MACE-MPA-0 (machine-learned potential) run on TiV2RuO6 (R3) finished: incompressibility = 216 GPa
DFT-PBEsol run on NbP (P6_3/mmc), initial structure: wurtzite finished: incompressibility = 147 GPa [experiment: NbP (I41md): bulk modulus = 207 GPa (synchrotron XRD in a diamond anvil cell)]
PET-OMAD-S (machine-learned potential) run on GaY2N3 (P3m1) finished: incompressibility = 124 GPa
SevenNet-0 (machine-learned potential) run on NiAs2 (Pa-3), constrained to the PtAs2 lattice finished: incompressibility = 63 GPa
DFT-PBE run on face-centered cubic Pt (remark: doubtful) finished: incompressibility = 253 GPa [experiment: bulk modulus = 282.7 GPa (298 K)]
DFT-r2SCAN run on BaCrO3 (Pm-3m), constrained to the BaMoO3 lattice finished: incompressibility = 111 GPa
PET-OMat-S (machine-learned potential) run on PbLaNi2S6 (Fm-3m) finished: incompressibility = 86 GPa
MACE-MPA-0 (machine-learned potential) run on HfGe2Si3N8 (Pm) (remark: doubtful: the cell is unstable against strain in DFT) finished: incompressibility = 171 GPa
MACE-MPA-0 (machine-learned potential) run on BaSrGe2O6 (P4/mmm) finished: incompressibility = 158 GPa
DFT (LDA) run on BP (R3m) finished: incompressibility = 70 GPa [experiment: BP (F-43m): bulk modulus = 173 GPa]
DFT-r2SCAN run on B2 MgY (Pm-3m), orthorhombic Pmma input geometry finished: incompressibility = 44 GPa [experiment: bulk modulus = 42 GPa (Voigt average from measured stiffnesses)]
DFT-r2SCAN run on L12 FeNi3 (Pm-3m) finished: incompressibility = 213 GPa
DFT-PBE run on LiInTe2 (P3m1) finished: incompressibility = 23 GPa
DFT-PBEsol run on Li2AuSn (F-43m) finished: incompressibility = 66 GPa
PET-OMat-S (machine-learned potential) run on Mg6AuAg (P4/mmm) finished: incompressibility = 49 GPa
PET-OMAD-S (machine-learned potential) run on InGaAsSb (Pmm2) finished: incompressibility = 50 GPa
MACE-MPA-0 (machine-learned potential) run on B2 LuAu (Pm-3m) finished: incompressibility = 97 GPa
PET-OMat-S (machine-learned potential) run on NiAg3 (Pnnm) finished: incompressibility = 107 GPa
DFT-PBEsol run on face-centered cubic Ir finished: incompressibility = 388 GPa [experiment: bulk modulus = 360 GPa (fcc, 300 K, synchrotron powder XRD in diamond-anvil cell)]
MACE-MPA-0 (machine-learned potential) run on WAg (Cmmm) (remark: doubtful: it relaxed to a cell whose proportions differ from the given one's by over 8%) finished: incompressibility = 201 GPa
optB88-vdW run on LiAg2Al (Fm-3m) finished: incompressibility = 75 GPa
GFN1-xTB (tight binding) run on SiGe5 (P2_1) finished: incompressibility = 59 GPa
PET-OMat-S (machine-learned potential) run on Pt2GaAl2 (P3m1) finished: incompressibility = 145 GPa
DFT-PBEsol run on BaCaH4 (Pmn2_1) finished: incompressibility = 37 GPa